Computed values

Compound, Space group, Case, Functional, Volume [A^3/atom], lab value
ordered Sn₀.₁₂₅Si₀.₃₇₅Ge₀.₅, P3m1, at 1.5 GPa, optB88-vdW, 23.5, -
intermetallic ZrAu₂Al, Immm, -, HSE, 18.0, -
ordered In₀.₂Ga₀.₂Al₀.₆As, Imm2, -, GFN1-xTB (tight binding), 22.8, -
ordered ZrPtSn₀.₅Si₀.₅, R3m, -, r²SCAN, 20.3, -
Pt₂Te₂ClF₃, P1, -, vdW-DF3-opt1, 19.3, -
Ag₂HgSiSe₄, I4̄2m, -, HSE, 26.0, -
HfZr₂B₆ (hafnium zirconium boride), P6/mmm, -, HSE12, 10.0, -
ordered K₀.₅Na₀.₅CaClBr₂, Amm2, -, r²SCAN, 29.3, -
HfGeO₄, I4₁/amd, -, GGA-PBEsol, 11.6, HfGeO4 (I41/a): volume 10.34 Å³/atom (diffraction)
thortveitite-type Sc2Ge2O7, C2/m, +1.5% biaxial strain in the (100) plane, GGA-PBEsol, 12.6, -
ordered Si₁.₅Ge₀.₅C, I4̄m2, +3% biaxial strain in the (100) plane, r²SCAN, 13.5, -
intermetallic CoZn, Pm3̄m, -, LAK, 12.6, -
RbSnInBr₄Cl₂, C2, -2.4% biaxial strain in the (001) plane, LDA, 33.9, -
InN, F-43m, -1.5% biaxial strain in the (110) plane, HSE, 15.2, unstrained InN (P63mc): volume 15.39 Å³/atom (diffraction)
ZnTe (zinc telluride), P3m1, -, r²SCAN, 28.6, ZnTe (F-43m): volume 28.22 Å³/atom (diffraction)
TaRhCoZn, I-4m2, at 20 GPa, r²SCAN, 12.6, -
Al₂BP₃, P3m1, at 6 GPa, GGA-PBEsol, 16.5, -
TlNaAg2Se2, P-3m1, -, r²SCAN, 24.3, -
Ca₂In₂S₅ (calcium indium sulfide), P3̄m1, +0.8% biaxial strain in the (0001) plane, r2SCAN+D3(BJ)-ATM, 25.2, -
NaAlAsH, P6₃mc, -1% uniaxial strain along [11-20], PET-OMAD-S (machine-learned potential), 18.4, -
Ag3B, P6322, -, vdW-DF-cx, 15.1, -
ZnZrO3, R-3, -, GGA-PBEsol, 11.5, -
ordered W₁.₅Mo₀.₅Ru, Cmmm, -, r²SCAN, 15.2, -
Sc₂AlN₃ (scandium aluminum nitride), I4/mmm, at 1.5 GPa, HSE, 10.4, -
Sc₄Al₂CN, P3̄m1, -, mBEEF, 17.0, -
ordered ScBr₂I₀.₅Cl₀.₅, Cm, -, PET-OMat-S+D3(BJ) (machine-learned potential), 31.0, -
ordered Cd₀.₄Hg₀.₆S, R3m, -, SG4, 25.2, -
6H-Ba₃SrTa₂O₉, -, -, GGA-PBEsol, 16.2, volume 16.35 Å³/atom (diffraction)
ScAu₂Sb (scandium gold antimonide), I4/mmm, -, r2SCAN+SOC, 19.8, -
SiN2, Pa-3, +1% uniaxial strain along [111], N12, 7.1, -
Zn7SeTe6, R3m, -, Stillinger-Weber (force field), 27.5, -
KLi2Sb, R3m, -, HSE, 30.4, -